Simulation summary

- Rb2CdGeTe4 [I-42m], on the lattice of Cs2CdGeTe4: HSE calculated minimum direct band gap 1.879 eV, m<sub>h</sub>* (harmonic average over directions) 0.803 m_0
- NaAgZnSnS<sub>4</sub> [I-4, no. 82]: HSE calculated minimum direct band gap 2.087 eV
- PbZn<sub>2</sub>STe<sub>2</sub> [Imm2, no. 44]: HSE calculated minimum direct band gap 1.938 eV
- RhSnTe [P2<sub>1</sub>/c, no. 14]: r²SCAN calculated minimum direct band gap 0.473 eV
- AlPTe<sub>2</sub>Se<sub>2</sub> [P1, no. 1]: HSE calculated minimum direct band gap 1.889 eV, shear modulus (VRH average) 11.32 GPa, Young's modulus (Voigt–Reuss–Hill average) 27.71 GPa, ν<sub>H</sub> 0.224, longitudinal acoustic velocity (polycrystalline average) 2.745 km s⁻¹, shear sound speed (polycrystalline) 1.637 km s⁻¹
- Tl2YBiS4 [P2/m]: DFT-LDA calculated minimum direct band gap 1.254 eV
- Li<sub>4</sub>Sr<sub>4</sub>Bi<sub>3</sub>Sb [I4mm, no. 107]: evGW0@r²SCAN (remark: doubtful: differences from other cells or methods may come from unequal k-meshes, smearings or other settings) calculated minimum direct band gap 1.385 eV
- CO2-III [Cmce]: r²SCAN+D3(BJ) calculated minimum direct band gap 7.818 eV
- Na<sub>4</sub>CdAs<sub>2</sub> [R-3m, no. 166], (0001) in-plane biaxial strain of -1.2%: GGA-PBEsol calculated minimum direct band gap 0.563 eV
- Hf<sub>3</sub>S<sub>5</sub>Te [P3m1, no. 156], (0001) in-plane biaxial strain of +3.6%: HSE06+D3(BJ) calculated minimum direct band gap 0.771 eV
- scheelite YNbO<sub>4</sub>, pressure: 4 GPa: AM05 calculated minimum direct band gap 3.947 eV [measured: YNbO4 (monoclinic fergusonite, C2/c) at ambient pressure: band gap = 4.55 eV (powder, UV-vis diffuse reflectance)]
- Sb<sub>2</sub>Se<sub>2</sub>S [R3m, no. 160]: vdW-DF-cx calculated minimum direct band gap 0.266 eV [measured: Sb2Se2S (alloy, Pnma): band gap = 1.25 eV (nanostructure, optical absorption)]
- FrKNaBi [P-3m1, no. 164]: HSE calculated minimum direct band gap 0.267 eV, shear modulus (VRH average) 6.30 GPa, Young's modulus (Voigt–Reuss–Hill average) 15.37 GPa, C<sub>11</sub> 24.35 GPa, C<sub>12</sub> 7.38 GPa, C<sub>13</sub> 5.95 GPa
- Ag<sub>3</sub>CuSe<sub>2</sub> [R32, no. 155]: HSE calculated minimum direct band gap 0.759 eV
- C<sub>14</sub>H<sub>18</sub>Br<sub>2</sub>At<sub>2</sub>N<sub>2</sub> [P-1, no. 2], pressure: 3 GPa: HSE (remark: doubtful: the cell isn't fully relaxed) calculated minimum direct band gap 3.320 eV, m<sub>h</sub>* (harmonic average over directions) 1.530 m_0
- CdPb<sub>2</sub>ZnO<sub>4</sub> [Imm2, no. 44]: r²SCANh calculated minimum direct band gap 2.461 eV
- Cd3Hg3TeS3Se2 [Cm]: r²SCAN (remark: doubtful: the gap is so narrow that the bands may be crossed or inverted) calculated minimum direct band gap 0.041 eV
- SnBr<sub>3</sub> [R-3, no. 148]: r²SCAN+D3(BJ) calculated minimum direct band gap 2.587 eV
- CdZn4O5 [I4/mmm], +2% biaxial strain in the (001) plane: GGA-PBEsol (remark: doubtful: the gap is so narrow that the bands may be crossed or inverted) calculated minimum direct band gap 1.343 eV
- C<sub>12</sub>F<sub>8</sub>N<sub>4</sub>O<sub>2</sub> [C2/m, no. 12]: HISS calculated minimum direct band gap 2.556 eV
- C<sub>8</sub>H<sub>7</sub>NO<sub>2</sub> [P2<sub>1</sub>, no. 4]: HSE06+D3 calculated minimum direct band gap 3.565 eV
- BaMg<sub>2</sub>Si<sub>2</sub>O<sub>7</sub> [C2/c, no. 15]: DD-r²SCANH calculated minimum direct band gap 8.713 eV
- wurtzite MgS: GGA-PBEsol calculated minimum direct band gap 3.309 eV
- KNaZn<sub>3</sub>O<sub>4</sub> [Cm, no. 8]: HSE calculated minimum direct band gap 2.828 eV